First-principles data

Calculations on defect chalcopyrite cadmium indium telluride (lattice parameters and atomic positions from r2SCAN+rVV10) with G0W0@PBE yield a theoretical band gap of 1.6 eV. In experiments on it, the band gap is 1.27 eV (optical absorption). Calculations on tetragonal TlSe (I4/mcm) with AM05 yield a theoretical band gap of 0.0 eV. In experiments on TlSe (I4/mcm), the band gap is 0.74 eV (298 K). Calculations on rock-salt LiCl (Fm-3m) with r2SCAN yield a theoretical band gap of 7.3 eV. Experimentally, LiCl (Fm-3m) has a band gap of 9.5 eV (NaCl structure, approximate value). With G0W0@r²SCAN, plus r²SCAN's shift by spin-orbit coupling, we obtain for KNb3O8 (Cmcm) (on the r2SCAN structure) a theoretical band gap of 4.6 eV. In the lab, it shows an optical gap of 3.06 eV (solid-state synthesis, photocatalyst powder). With B3LYP, we obtain for zinc-blende GaN (F-43m) a theoretical band gap of 3.2 eV. In the lab, it shows a band gap of 3.3 eV (cubic). Calculations on double perovskite strontium yttrium tantalate with B3LYP yield a theoretical band gap of 5.8 eV. In the lab, it shows an optical gap of 4.7 eV (at room temperature, from the onset of optical absorption). Calculations on monoclinic SmPO4 (samarium(III) phosphate) (P21/c, no. 14) with PBE0 (remark: 4f levels left out) yield a theoretical band gap of 8.4 eV. With G0W0@PBE, we obtain for orthorhombic perovskite terbium scandate (using the r²SCAN-relaxed structure) (remark: 4f levels left out) a theoretical band gap of 7.0 eV. Experimentally, TbScO3 (Pnma) has an optical gap of 5.61 eV (extrapolated as a direct edge, at an unstated temperature, by spectroscopic ellipsometry, on a film).